Computed values

## GdYSi4 (space group I-4m2)
MACE-MPA-0 (machine-learned potential) results
bulk modulus: 89 GPa

## GeHfO4 (space group Cmmm)
GGA-PBEsol results
bulk modulus: 228 GPa
lab value: GeHfO4 (I41/a): bulk modulus = 242 GPa (high-pressure angle-dispersive powder X-ray diffraction)

## R8 Si (space group R-3)
GFN1-xTB (tight binding) results
bulk modulus: 72 GPa
lab value: bulk modulus = 108 GPa (Si-XII (r8), pressure derivative fixed at 5, compression)

## ScInN2 (space group Cmmm)
PET-OMat-S (machine-learned potential) results
bulk modulus: 178 GPa

## cubic caesium silver indium bromide
PBE+D3 results
bulk modulus: 26 GPa

## Al4GeO8 (space group C2/m)
MACE-MPA-0 (machine-learned potential) results
bulk modulus: 170 GPa

## Cd3SeTe2 (space group Imm2)
PET-MAD-S 1.6 (machine-learned potential) results
bulk modulus: 40 GPa

## La3Os4Fe4B6 (space group Fmm2)
SevenNet-0 (machine-learned potential) results
bulk modulus: 200 GPa

## TaMoN2 (space group P-3m1)
MACE-MPA-0 (machine-learned potential) results
bulk modulus: 378 GPa

## B1 aluminium nitride
GGA-PBE results
bulk modulus: 251 GPa
lab value: bulk modulus = 295 GPa (powder, diamond anvil cell equation of state)

## NiRuAl6 (space group P-6m2)
PET-OMat-S (machine-learned potential) results
bulk modulus: 125 GPa

## gallium(III) antimonide
GGA-PBEsol results
bulk modulus: 53 GPa
lab value: bulk modulus = 56 GPa (polycrystal, 298 K)

## Na2TlIn (space group F-43m)
GGA-PBE results
bulk modulus: 20 GPa

## ZnSe (space group I-4m2), on the lattice of MnSe
PBE+U results
bulk modulus: 26 GPa
lab value: unstrained ZnSe (F-43m): bulk modulus = 64 GPa

## Hf3Co3Ge2Si (space group P-6)
PET-OMat-S (machine-learned potential) results
bulk modulus: 169 GPa

## KBiZr2O6 (space group P4/mmm)
CHGNet 0.3.0 (machine-learned potential) results
bulk modulus: 153 GPa